First-principles data

AM05 predicts that ZrCuSi2 (P4/nmm) (-1% biaxial strain in the (001) plane) has a calculated Eg of 0.00 eV. GLLB-SC predicts that InGaAl2Se6 (Cm) (+2.4% biaxial strain in the (001) plane, other dimensions held) has a calculated Eg of 2.43 eV. hybrid DFT (HSE06) predicts that tetragonal PbHfO3 (P4mm) has a calculated Eg of 3.26 eV. Measurements on PbHfO3 (perovskite, Pbam) find a band gap of 3.4 eV (optical measurement). DFT (PBEsol) gives huntite-type LaFe3B4O12 (+1.5% equibiaxial strain in (0001)) (remark: not the ground state) a calculated Eg of 0.45 eV. LAK predicts that rhombohedral ordered Ge0.25Si0.75 (R-3m) has a calculated Eg of 1.14 eV. DFT (PBEsol) predicts that trigonal CaPb2PSb (P3m1) (constrained to the CaCd2PSb lattice) has a calculated Eg of 0.00 eV. rSCAN gives epsilon-Ag3Sn (Pmmn) (+1.6% equibiaxial strain in (010)) a calculated Eg of 0.00 eV. Experimentally, unstrained Ag3Sn (Pmmn) has a band gap of 0 eV (a metal, no gap). rSCAN predicts that rhombohedral TaZrCN (R3m) (constrained to the TaNbCN lattice) has a calculated Eg of 0.00 eV.